Computed values

1. CdPbS2 [R3m], on the lattice of CdHgS2: HSE06@PBE theoretical bandgap 1.34 eV
2. Si$_{2}$CGe [Pm, no. 6], pressurized to 3 GPa: DFT (PBEsol) density of electronic states g(E) within roughly 0.2 eV on either side of the Fermi level 0.078 states/eV per atom
3. α-Co [P6$_{3}$/mmc, no. 194], uniaxial strain ε = +1% along [0001]: DFT (LDA) density of electronic states g(E) within roughly 0.2 eV on either side of the Fermi level 0.917 states/eV per atom, average v$_{F}$ 3.551 10⁵ m/s, spin polarization around the Fermi energy -50.65 %, maximum atom-resolved spin moment 1.530 Bohr magnetons [experiment: unstrained Co (P63/mmc): ordered moment = 1.71 μB (powder, for Co)]
4. Sn$_{2}$Au$_{3}$Pd$_{3}$ [Pmm2, no. 25], (001) biaxial strain, ε = -2.4%: DFT (r2SCAN) a 4.582 Å, b 5.815 Å, lattice parameter c 5.206 Å, ρ 13.74 g/cm3, ⟨d$_{NN}$⟩ 2.810 Å, shortest Pd–X distance (X in the first shell) 2.760 Å